DFT results

When hexagonal Be₂Zr (112̄0) (P6/mmm) (9.5 Å slab) is calculated with DFT-LDA, the DOS within ~0.2 eV of EF is 1.000 states/eV per atom.
We ran DFT (r2SCAN) on ZrTaSi (P4/nmm) and found that its a is 3.827 Å and its c is 7.436 Å.
We ran hybrid DFT (HSE06) on titanium on the hafnium site in tetragonal GeHfO₄ (P4/nbm) (1/8 substitution) and found that its substitutional energy is 2.55 eV.
We ran hybrid DFT (HSE06) on MgPd5Zn2 (I4/mmm) and found that its computed electronic band gap is 0.00 eV.
When silicon on the aluminum site (6-fold site) in trigonal Al₃Cu₂ (P3̄m1) (1/18 substitution) is calculated with DFT (r2SCAN), the DOS within ~0.4 eV of EF is 0.242 states/eV per atom.
When neutral cobalt on the sulfur site in orthorhombic CoPS (Pmn2₁) (calculated in a cell of 24 atoms) is calculated with DFT (r2SCAN), the total magnetic moment per cell is 3 μB and the max. atomic spin moment ms is 2.092 μB.
When neutral tellurium on the lead site (next to 3 Se and 3 Te) in rhombohedral Pb₄SSeTe₂ (R3̄m) (32-atom supercell, elemental reference states) is calculated with DFT (r2SCAN), the formation energy is 2.27 eV.
We ran hybrid DFT (HSE06) on germanium on the indium site in orthorhombic Ba₅InPt₂ (Fmmm) (1/4 substitution) and found that its DOS within ~0.4 eV of EF is 0.576 states/eV per atom.
We ran HISS on a 2D sheet of monoclinic BiBr₆Rh (C2) (number of layers: 3) and found that its computed smallest valence-to-conduction band gap at the same k-point is 3.144 eV and its mh* (harmonic average over directions) is 5.036 m₀.
When monoclinic Nb₂S₈SnZr (P2/m) is calculated with optB86b-vdW, the DOS within ~0.4 eV of EF is 0.441 states/eV per atom.
We ran rMS-RPBEl on tellurium on the selenium site in a sheet of H₂S₂SeTh₂ (1/4 substitution) and found that its EA is 4.13 eV.
We ran WC on monteponite (CdO) (remark: doubtful: the average over energy may be far from the value at the Fermi level itself, and can even change the other way) and found that its DOS within ~0.4 eV of EF is 0.292 states/eV per atom.
We ran DFT (r2SCAN) on a neutral vacant zirconium site (6-fold site) in monoclinic GaSn₂Zr₅ (C2/c) (calculated in a cell of 32 atoms) and found that its mean radial displacement of the defect's first coordination shell (positive outward) is -0.126 Å and its max. displacement of host atoms is 0.235 Å.
When chalcopyrite P₂SiZn is calculated with r²SCAN+rVV10, the computed largest gap near EF is 1.494 eV and the computed energy separation between the highest filled and lowest empty states is 1.494 eV. In the lab, it shows a band gap of 2.1 eV (chalcopyrite).
We ran DFT (r2SCAN) on monoclinic Al₂Bi₂HfPt₄Zr₃ (C2) and found that its average distance d_avg from Zr to the 10 nearest atoms is 3.009 Å and its average distance d_avg from Hf to the 10 nearest atoms is 2.999 Å.
When cubic Cl₆CsNaRbY (F4̄3m) is calculated with DFT (PBEsol), the volumetric mass density is 3.022 g/cc, the average nearest-neighbor distance is 2.840 Å, the a is 10.61 Å, the average distance d_avg from Cs to the 12 nearest atoms is 3.751 Å and the average distance d_avg from Rb to the 12 nearest atoms is 3.751 Å.
When a film, in (101) orientation, of Ag₄Mg₅Pd (around 13 Å thick, {510} surface in the parent cubic setting, substitutional Li on the outermost Ag sites) is calculated with DFT (r2SCAN), the computed electronic band gap is 0.00 eV.
We ran DFT-LDA on orthorhombic Si₆TaV₂ (C222) and found that its DOS within ~0.2 eV of EF is 0.490 states/eV per atom.
When the (001) surface of Sc2TiO5 (Cmcm) (10.0 Å film) is calculated with hybrid DFT (HSE06), the EA is 3.13 eV.
When gallium on the nickel site in hexagonal perovskite BaNiO₃ (1/6 substitution) is calculated with DFT (PBEsol), the substitutional energy is -1.15 eV.
We ran DFT-LDA on germanium on the carbon site in trigonal CV₂ (P3̄m1) (1/9 substitution) and found that its DOS within ~0.4 eV of EF is 0.711 states/eV per atom.
When Pb2CdSSe2 (Imm2) is calculated with DD-r²SCANH, the computed largest gap near EF is 1.018 eV and the computed energy separation between the highest filled and lowest empty states is 1.018 eV.
When rhombohedral BaO₉Si₃Sr₂ (R3m) is calculated with optB86b-vdW (remark: doubtful: it includes the strain energy of another functional's geometry), the enthalpy of mixing ΔH_mix from the R3̄m end members BaSiO₃ and SrSiO₃ is 11.31 meV per atom.
When the (11-20) surface of In3GaP2Sb2 (R3m) (6.5 Å film) is calculated with r²SCAN+D3(BJ)-ATM, the EA is 4.47 eV.
When trigonal Mo₂Ti (P3̄m1) is calculated with PET-MAD-S 1.6 (machine-learned potential), the lowest optical phonon frequency at Γ (imaginary shown as negative) is 194.9 cm-1.
We ran DFT (r2SCAN) on antimony on the tin site in rhombohedral Pb₄Se₅Sn (R3̄m) (1/4 substitution) (remark: doubtful) and found that its c is 53.10 Å.
We ran hybrid DFT (HSE06) on a 2D sheet of monoclinic MoSe₃SnTe (Pm) (1-layer slab) and found that its computed electronic band gap is 0.00 eV.
We ran DFT (PBEsol) on Mn3GaN (Pm-3m) and found that its a is 3.723 Å. As measured, Mn3GaN (Pm-3m) has a = 3.922 Å (cubic antiperovskite, powder, 198 K, high-energy X-ray PDF refinement).
When a sheet of Fe2NiTe2 (Ibam) (2 layers) is calculated with HSE06+D3(BJ), the computed electronic band gap is 0.00 eV.
When silicon on the aluminum site (4-fold site) in rhombohedral Al₄PtRu (R3̄m) (1/16 substitution) is calculated with DFT (r2SCAN), the substitutional energy is 0.21 eV.
When cubic S₂Th (311) (Fm3̄m) (11.9 Å slab) is calculated with DFT (PBEsol), the VBM depth below vacuum is 5.40 eV.
We ran DFT (r2SCAN) on neutral interstitial oxygen in tetragonal O₉RuSr₃Zr₂ (P4/mmm) (calculated in a cell of 30 atoms) and found that its DOS within ~0.4 eV of EF is 0.143 states/eV per atom, its spin polarization near the Fermi level is -83.54 %, its total magnetic moment per cell is 6.082 μB and its max. atomic spin moment ms is 1.257 μB.